When Cu4O3 (I41/amd) is measured, the volume is 12.09 Å³/atom (diffraction). At the revTPSS level, Cu4O3 in No. 141 shows a V/N of 11.9 Å^3/atom.